Computed values

With PET-OMAD-S (machine-learned potential), we obtain for NaAgClI in R3m, #160 (at 2 GPa) a volume of 24.0 A^3/atom. Calculations on Au2InSb in P4/mmm with PET-OMat-S (machine-learned potential) (remark: doubtful: it relaxed to a cell whose proportions differ from the given one's by over 8%) yield an arithmetic mean of the Voigt and Reuss shear moduli of 7.58 GPa, a modulus of elasticity (Hill average) of 21.96 GPa, a C11 of 80.94 GPa, a C12 of 58.69 GPa, a C13 of 65.11 GPa and a C33 of 97.37 GPa. With DFT (PBEsol), we obtain for chromium manganese telluride (CrMnTe₂) in Pmma, #51 (started as Pmc21) a mean density of states in a window of roughly ±0.2 eV centred on E_F of 0.659 states/eV per atom, a spin polarization near E_F of -9.10 %, a largest local magnetic moment (spin contribution) of 3.532 μB and an energy relative to the Pmma phase of 0.000 meV per atom. With HSE06 hybrid DFT, we obtain for rocksalt barium sulphide (+2% uniaxial strain along [001]) a calculated electronic band gap of 3.16 eV. In the lab, unstrained BaS (Fm-3m) shows a band gap of 4.0 eV. Calculations on CdHgSSe in R3m, #160 (-1.5% uniaxial strain along [0001], other dimensions held) with DFT (PBEsol) yield an average nearest-neighbor distance of 2.547 Å, a d_min(Se–first shell) of 2.605 Å and a longest center-to-vertex distance in the Se coordination polyhedron of 2.645 Å. Calculations on Ge₃Si₃C₂ in Pmm2, #25 with PBE+D3(BJ) yield a mean density of states in a window of roughly ±0.4 eV centred on E_F of 0.157 states/eV per atom. With r2SCAN meta-GGA, we obtain for BaGe in P63/mmc (started as NiAs type) an E_form of -0.10 eV/atom. With PET-OMAD-S (machine-learned potential), we obtain for zinc-blende GeC in F-43m (-2.25% biaxial strain in the (110) plane) an energy relative to the unstrained structure of 16.89 meV per atom and an average in-plane stress (σ_xx + σ_yy)/2 (tensile > 0) of -10.50 GPa. Calculations on intermetallic LaIn₃ in Pm3̄m, #221 with CHGNet 0.3.0 (machine-learned potential) yield an arithmetic mean of the Voigt and Reuss shear moduli of 3.28 GPa, a modulus of elasticity (Hill average) of 9.61 GPa, a C11 of 48.43 GPa, a C12 of 43.65 GPa, a C44 of 4.05 GPa and a polycrystalline Poisson's ratio ν (Hill average) of 0.465. Calculations on MgCdS2 in P3m1 with optB88-vdW (remark: doubtful: it includes the strain energy of another functional's geometry) yield an E_form of -1.25 eV/atom. Calculations on MoSi2-type Hf2Cu in I4/mmm (-1.2% uniaxial strain along [001]) with DFT (PBEsol) yield a lattice constant a of 3.148 Å, a cell parameter along the c axis of 10.87 Å, a mass density of 12.96 g/cm3, an average nearest-neighbor distance of 2.797 Å, a d_min(Cu–first shell) of 2.797 Å and a longest center-to-vertex distance in the Cu coordination polyhedron of 3.148 Å. In the lab, unstrained Hf2Cu (MoSi2 type, I4/mmm) shows a = 3.17, c = 11.133 Å. Calculations on hafnium zirconium titanium nitride (HfZrTiN₃) in P3m1, #156 (+1.6% uniaxial strain along [11-20]) with DFT (PBEsol) yield a mean lateral strain ε_lat of -0.415 %. Calculations on Ni in Fm-3m with DFT (PBEsol) yield an elastic Debye temperature θ_D of 521.0 K. Experiment gives it a Debye temperature of 375 K (fcc). With r2SCAN meta-GGA, we obtain for yttrium scandium nitride (YSc₄N₅) in I4/m, #87 a volume of 12.1 A^3/atom. With DFT (PBE), we obtain for Zn₄S₂SeTe in P3m1, #156 (P3m1 order with 40% unlike pairs) an energy per atom referenced to the P3m1-ordered phase with 20% unlike pairs of 0.844 meV per atom. Calculations on vanadium tantalum oxide (VTaO₄) in Cmmm, #65 (-1% biaxial strain in the (100) plane) with DFT (PBE) yield a mean density of states in a window of roughly ±0.2 eV centred on E_F of 0.491 states/eV per atom, a spin polarization near E_F of 90.74 %, a largest local magnetic moment (spin contribution) of 1.723 μB, an energy relative to the unstrained structure of 3.608 meV per atom and an average in-plane stress (σ_xx + σ_yy)/2 (tensile > 0) of -5.013 GPa. With DFT (PBE), we obtain for yttrium scandium indium nitride (YScInN₃) in P3m1, #156 (remark: without LO-TO splitting) a highest Γ-point phonon frequency of 573 cm-1. With DFT (PBEsol), we obtain for YAgSTe in Pmm2, #25 (-2% biaxial strain in the (001) plane) a calculated direct band gap of 0.406 eV. Calculations on α-quartz silicon dioxide in P3₁21, #152 (+2% uniaxial strain along [0001], other dimensions held) with DFT (PBEsol) (remark: without LO-TO splitting) yield a highest Γ-point phonon frequency of 1146 cm-1. Measurements on unstrained SiO2 (P3221) find a highest zone-centre phonon of 1157 cm⁻¹ (1.5 K, infrared reflectivity fit). With rigid-ion Morse (force field), we obtain for lithium copper oxide (LiCuO) in I4/mmm, #139 a volume of 11.8 A^3/atom. When LiCuO (I4/mmm) is measured, the volume is 11.50 Å³/atom (diffraction). Calculations on tungsten disulphide in P6₃/mmc, #194 (+2.4% biaxial strain in the (0001) plane) with HSE06 hybrid DFT yield a calculated electronic band gap of 1.24 eV. Experimentally, unstrained WS2 (2H, P63/mmc) has a band gap of 1.4 eV (bulk, indirect). With DFT (PBE), we obtain for vanadium nickel arsenide (V₆Ni₁₆As₇) in Fm3̄m, #225 a calculated gap between occupied and unoccupied bands at the sampled k-points (may overestimate the band gap, reported as 0 below 0.1 eV) of 0.00 eV. With PET-OMat-S (machine-learned potential), we obtain for intermetallic MnFeNi₂ in Pmmm, #47 (+2% biaxial strain in the (001) plane, other dimensions held) (remark: doubtful: it relaxed to a cell whose proportions differ from the given one's by over 8%) an energy relative to the unstrained structure of 10.35 meV per atom and an average in-plane stress (σ_xx + σ_yy)/2 (tensile > 0) of 6.859 GPa. Calculations on RuNi3CuAl5 in P4mm with DFT-LDA (remark: doubtful: it includes the strain energy of another functional's geometry) yield an E_form of -0.60 eV/atom. Calculations on silver lithium fluoride (Ag₅LiF₆) in P3̄m1, #164 (-3% biaxial strain in the (0001) plane) with RPBE (remark: doubtful: the gap is so narrow that the bands may be crossed or inverted) yield a calculated direct band gap of 0.578 eV. With DFT (PBEsol), we obtain for intermetallic Fe₂Ni₃ in R3̄m, #166 (+1.5% biaxial strain in the (0001) plane) a calculated electronic band gap of 0.00 eV. Calculations on W3MoO12 in Pmm2 (+1.6% biaxial strain in the (001) plane) with DFT (PBEsol) yield a lattice constant a of 5.385 Å, a lattice parameter b of 10.78 Å, a cell parameter along the c axis of 3.904 Å, a mass density of 6.152 g/cm3, an average nearest-neighbor distance of 1.835 Å and a d_min(W–first shell) of 1.764 Å. Calculations on intermetallic Ir₅CoAl₆ in Cmmm, #65 with PET-OMat-S (machine-learned potential) yield an E_form of -0.90 eV/atom. Calculations on barium lead tin oxide (Ba₂PbSnO₆) in P4/mmm, #123 with DFT (PBEsol) yield a mean density of states in a window of roughly ±0.2 eV centred on E_F of 0.214 states/eV per atom. Calculations on strontium barium fluoride (SrBaF₄) in P4/mmm, #123 with PET-MAD-S 1.6 (machine-learned potential) (remark: without LO-TO splitting) yield a highest Γ-point phonon frequency of 339 cm-1. Calculations on ruthenium metal with rSCAN yield a mean density of states in a window of roughly ±0.2 eV centred on E_F of 0.795 states/eV per atom and a mean carrier speed at the Fermi energy of 6.648 10⁵ m/s. Calculations on pyrite-type magnesium fluoride (at 10 GPa) with DFT (PBEsol) yield a min. optical phonon freq. at Γ (imag. as negative) of 106.5 cm-1, an ε_∞ (isotropic average) of 2.111, an isotropically averaged refractive index n(λ → ∞) of 1.453 and a birefringence (n_e − n_o) of 0.000. Experiment gives MgF2 (P42/mnm) at ambient pressure a size of the birefringence of 0.012 (single crystal, green light, optically positive). Experiment gives MgF2 (rutile, P42/mnm) at ambient pressure an electronic permittivity of 1.9. Experiment gives MgF2 (tetragonal, P42/mnm) at ambient pressure a refractive index of 1.38 (anisotropic).